DFT results

According to r2SCAN+D3(BJ), monoclinic TlCl2Br (space group Cm, #8) (at 4.5 GPa) has a V/N of 24.9 Å³ per atom.
At the DFT (PBEsol) level, TeSe3O (space group P1) shows a V/N of 24.0 Å³ per atom.
At the HSE06 hybrid DFT level, rhombohedral La2Ir3Ge (space group R-3m, #166) shows a V/N of 18.9 Å³ per atom.
According to MS1, BeHF (space group I212121) (-1% biaxial strain in the (100) plane) has a V/N of 10.6 Å³ per atom.
At the AM05 level, cubic Cs2NaZnF6 (space group Fm-3m, #225) (at 8 GPa) shows a V/N of 14.6 Å³ per atom.
At the SG4 level, cubic Sr3SbBr3 (space group Pm-3m, #221) shows a V/N of 36.9 Å³ per atom.
According to BLYP, cubic SnZn3Te4 (space group P-43m, #215) has a V/N of 36.2 Å³ per atom.
According to PET-OMat-S (machine-learned potential), monoclinic Fe2Co3Ni (space group C2/m, #12) has a V/N of 11.1 Å³ per atom.
At the r2SCAN meta-GGA level, cubic TiAsH (space group F-43m, #216) shows a V/N of 15.6 Å³ per atom.
According to DFT (PBEsol), tetragonal Ca2CuPtN (space group P4/mmm, #123) has a V/N of 17.2 Å³ per atom.
At the PET-OMat-S (machine-learned potential) level, rhombohedral HfCoNiSi3 (space group R3m, #160) (at 2 GPa) shows a V/N of 14.4 Å³ per atom.
According to PET-OMat-S (machine-learned potential), rhombohedral SrSnSe2 (space group R-3m, #166) has a V/N of 30.0 Å³ per atom.
According to PET-OMat-S (machine-learned potential), orthorhombic HfGaZn (space group Imma, #74) has a V/N of 16.7 Å³ per atom.
According to r2SCAN meta-GGA, tetragonal Zn3S2Te (space group I-4m2, #119) (-1.5% strain applied along the [001] axis) has a V/N of 22.2 Å³ per atom.
At the r2SCAN meta-GGA level, tetragonal MgZnC4N4S4 (space group I-4, #82) (remark: doubtful: two programs disagree under PBEsol) shows a V/N of 21.4 Å³ per atom.
According to r2SCAN+D3(BJ), trigonal MoCl6 (space group P-31m, #162) (at 0.5 GPa) has a V/N of 24.0 Å³ per atom.
At the r2SCAN meta-GGA level, tetragonal Cd3Pt4In (space group I4/mmm, #139) shows a V/N of 17.1 Å³ per atom.
According to PET-OMAD-S (machine-learned potential), rhombohedral KTlO2 (space group R3m, #160) has a V/N of 15.7 Å³ per atom.
According to GFN1-xTB (tight binding), 2H-SiC (space group P63mc) has a V/N of 11.3 Å³ per atom. Measurements on it find a volume of 10.34 Å³/atom (diffraction).
At the HSE06 hybrid DFT level, AlB3P2Sb2 (space group Cmm2) (at 12 GPa) shows a V/N of 15.4 Å³ per atom.
According to PET-MAD-S 1.6 (machine-learned potential), monoclinic CdZn2SeS2 (space group Cc, #9) has a V/N of 22.4 Å³ per atom.
According to r2SCAN meta-GGA, tetragonal Ru2Cu (space group I4/mmm, #139) has a V/N of 13.0 Å³ per atom.
According to r2SCAN-L, alpha-cristobalite SiO2 (+2% strain applied along the [001] axis) has a V/N of 14.2 Å³ per atom. In experiments on unstrained SiO2 (P41212), the volume is 14.27 Å³/atom (296 K, diffraction).
At the mBEEF level, tetragonal CaZn2SSe2 (space group I-4m2, #119) shows a V/N of 25.9 Å³ per atom.
At the r2SCAN+SOC level, CuNb2Sb3 (space group P-4m2) (-1.5% uniaxial strain along [001]) shows a V/N of 19.7 Å³ per atom.
According to r2SCAN+D3(BJ), TeOBr2 (space group Pca21) (remark: doubtful: it relaxed to a cell whose proportions differ from the given one's by over 8%) has a V/N of 26.1 Å³ per atom.
According to HSE06 hybrid DFT, tetragonal BaCa3S4 (space group P4/mmm, #123) (at 2 GPa) has a V/N of 25.1 Å³ per atom.
At the optPBE-vdW level, cubic Ag3Ga (space group Pm-3m, #221) shows a V/N of 17.8 Å³ per atom.
At the r2SCAN meta-GGA level, hexagonal La2Pd2GeAs (space group P-6m2, #187) (at 2 GPa) shows a V/N of 22.4 Å³ per atom.
At the MACE-MPA-0 (machine-learned potential) level, Sr2MgBN3 (space group P4/mmm) shows a V/N of 16.1 Å³ per atom.
At the r2SCAN meta-GGA level, kesterite AgCuZnSnSe4 shows a V/N of 24.7 Å³ per atom.
According to r2SCAN meta-GGA, tetragonal HfAu4 (space group I4/m, #87) (-0.5% strain applied along the [001] axis) has a V/N of 17.8 Å³ per atom.